## CoSn-type PbRh
r2SCAN+rVV10 results
formation energy: -0.14 eV per atom
expt.: formation enthalpy -33 kJ/mol (high-temperature direct synthesis calorimetry)

## Nb2CAs MAX phase (P63/mmc)
r2SCAN+D3 results
average volume per atom: 14.2 Å^3/atom

## CdP2Si (I-42d)
GGA-PBEsol results
bulk modulus B0: 83 GPa
expt.: bulk modulus 97 GPa (chalcopyrite)

## YbB6 (ytterbium boride) (Pm-3m), structure relaxed at the r²SCAN level
HLE17 results
calculated band gap: 0.00 eV
expt.: band gap 0.32 eV (cubic hexaboride (CsCl-type arrangement), single crystal, 30 K, ARPES with K-dosing and non-parabolic dispersion fits)

## rock-salt YN (Fm-3m)
r2SCAN+D4 results
length of lattice vector a: 4.883 Å
expt.: a = 4.877 Å (diffraction)

## Ni3(BO3)2 (Pnnm)
PBE+D3 results
remark: D3 may have made this false
formation energy: -1.43 eV per atom

## MAX-phase AlNTi2
PBE+D3 results
G (polycrystalline average): 129 GPa
Young's modulus (isotropic average): 309 GPa
isotropic transverse contraction ratio: 0.195
single-crystal elastic constant C11: 335 GPa
single-crystal elastic constant C12: 74.1 GPa
single-crystal elastic constant C13: 97.6 GPa
expt.: shear modulus 124 GPa (MAX phase, hexagonal), Young's modulus 235 GPa (ceramic, approximate; hot pressed at 1300 C, about 96% AlNTi2 with minor Ti3Al, TiN, Ti3AlN, ultrasonic), Poisson's ratio 0.18 (MAX phase, hexagonal)

## NaO6Si2V pyroxene
BLYP results
formation energy: -2.62 eV per atom

## spinel ZnGa2O4 (Fd-3m)
rVV10 results
remark: without LO-TO splitting
top zone-centre optical mode: 657 cm^-1
expt.: highest zone-centre phonon 714 cm⁻¹ (Raman)

## spinel Cr2FeS4 (Fd-3m)
HSE06+D3 results
remark: D3 may have made this false
magnetic moment: 0.29 μB/atom
expt.: net moment 0.269 μB/atom (at 4.2 K, by magnetometry, on a single crystal)

## Sr5Nb4O15 (P-3c1)
RPBE results
average volume per atom: 14.1 Å^3/atom
expt.: volume 13.30 Å³/atom (293 K, diffraction)

## hcp Mg
HSE results
average volume per atom: 22.9 Å^3/atom
expt.: volume 23.24 Å³/atom (diffraction)

## rhombohedral perovskite Br3CsGe
SCAN results
average volume per atom: 35.2 Å^3/atom

## beta-FeSe (P4/nmm)
RPBE results
average volume per atom: 28.0 Å^3/atom
expt.: volume 19.65 Å³/atom (293 K, diffraction)

## chalcopyrite As2CdGe
LDA results
vL: 4.32 km s⁻¹
shear wave velocity: 2.33 km s⁻¹
θ_Debye: 265 K
expt.: longitudinal speed of sound 3.78 km/s, Debye temperature 253 K (single crystal)

## O12Rb2Se4Zn3 (P21/c)
B3LYP results
average volume per atom: 19.1 Å^3/atom
expt.: volume 17.32 Å³/atom (293 K, diffraction)